Compound & Symmetry & Case & experiment & Method & Remark & Result \\
\hline
cubic BeHg$_{3}$S$_{4}$ & P$\bar{4}$3m, #215 & under 0.5 GPa pressure & - & DFT-r2SCAN & - & photon energy at which the absorption coefficient reaches 10 μm⁻¹ 2.359 eV; reflectivity at 589 nm 26.32 %; n at 589 nm 3.061; extinction coefficient k at 589 nm 0.356; n at 193 nm 2.307; extinction coefficient k at 193 nm 1.482 \\
Ge4 Hf4 Mo1 Ta1 Zr2 & #107 & - & - & DFT-PBEsol & - & bulk modulus 145 GPa \\
C16H6S6 & C2/c & at 0.5 GPa & C16H6S6 (C2/c) at ambient pressure: volume 12.73 Å³/atom (160 K, diffraction) & rVV10 & - & atomic volume 12.2 A^3/atom \\
HfCl4 & P2/c & -1% biaxial strain in the (001) plane & - & DFT (LDA) & doubtful & directionally averaged hole effective mass (harmonic mean) 1.651 m₀ \\
trigonal ordered In$_{0.375}$Ga$_{0.625}$Se$_{0.625}$S$_{0.375}$ & P3m1, #156 & - & - & PET-OMat-S+D3(BJ) (machine-learned potential) & - & atomic volume 25.1 A^3/atom \\
rhombohedral ordered Mg$_{0.75}$Hg$_{0.25}$S$_{0.5}$Se$_{0.5}$ & R3m, #160 & - & - & DFT-r2SCAN & - & directionally averaged hole effective mass (harmonic mean) 0.451 m₀ \\
tetragonal MgPd$_{5}$Ag$_{2}$ & I4/mmm, #139 & - & - & DFT-HSE06 & - & computed bandgap 0.00 eV \\
Ba2BiNbO6 & C2/m & - & Ba2BiNbO6 (double perovskite, R-3): smallest direct gap 3.24 eV (film, UV-vis transmission and reflection) & DFT-r2SCAN & - & computed min. direct gap 2.335 eV \\
orthorhombic ScPtAuCu & Pmmm, #47 & ε$_{biax}$ = +0.75% in the (001) plane & - & DFT (LDA) & - & computed bandgap 0.00 eV \\
SnSSe & P63mc & +1% biaxial strain in the (0001) plane & - & r2SCAN+D3(BJ) & - & computed min. direct gap 1.367 eV \\
orthorhombic HfSc$_{2}$Pt$_{2}$Ag$_{3}$ & Amm2, #38 & under 5 GPa pressure & - & MACE-MPA-0 (machine-learned potential) & - & atomic volume 18.4 A^3/atom \\
hexagonal CePtSi & P6$_{3}$/mmc, #194 & with the lattice vectors of CeNiSi & - & DFT (LDA) & - & electronic DOS in a window of about ±0.2 eV centered on the Fermi energy 1.468 states/eV per atom \\